crystal	symmetry	case	observed	method	volume [Å³ per atom]
TbFe4Sb8	I4/mmm	-	-	PBE	22.2
In2GaAl2N5	R3m	-	-	LDA	12.4
perovskite SrFeO3	-	-	-	PBEsol	10.9
ordered Hf0.5Ti0.5S2	Cmmm	-	-	r2SCAN	21.1
ordered Sc0.5In0.5N	R-3m	-	-	r2SCAN	12.0
LuAlTa2O8	P2	-	-	PBE	11.6
Cs2Bi2Ni2O7	P-3m1	-	-	PBE+U	21.7
BaSrNI	R3m	-	-	PET-OMAD-S (machine-learned potential)	28.3
ZrTi2VSi4	Pmm2	under 4 GPa	-	r2SCAN	14.9
KF	Fm-3m	-2% [001] uniaxial strain	unstrained KF (Fm-3m): volume 19.11 Å³/atom (diffraction)	PET-OMAD-S+D3(BJ) (machine-learned potential)	17.6
Ni3Fe	R-3m	+0.5% isotropic strain within the (11-20) plane	unstrained Ni3Fe (Pm-3m): volume 11.14 Å³/atom (diffraction)	EAM (force field)	10.8
ordered CdSe0.5Te0.5	P3m1	+3% isotropic strain within the (0001) plane	-	PBE	33.9
CoNi2Si6	Immm	-	-	PBEsol	12.7
NaBi	P4/mmm	under 0.5 GPa	-	PBE	28.8
HgMnHfF7	Cmcm	-	-	PBE+U	15.2
Mg2ZrTiO6	Amm2	-	-	RPBE	14.4
ordered In0.4Ga0.6N	R3m	-1.2% isotropic strain within the (0001) plane	-	PBEsol	12.8
ordered Ge0.5Si2.5N4	R-3m	-	-	PBE	8.8
β-tridymite SiO2	P6_3/mmc	-0.8% isotropic strain within the (10-10) plane	unstrained SiO2 (P63/mmc): volume 15.23 Å³/atom (diffraction)	BKS (force field)	16.8
TaOS	Cmmm	-	-	MACE-MPA-0 (machine-learned potential)	15.5
ZrCo2	Fd-3m	-	volume 13.89 Å³/atom (diffraction)	PET-OMat-S (machine-learned potential)	13.7
MnFe3	Cmmm	-	-	MEAM (force field)	11.9
Sr2ZrPbO6	Fm-3m	-	-	r2SCAN	14.7
Ti3MoCN	Imm2	-	-	PBEsol	12.5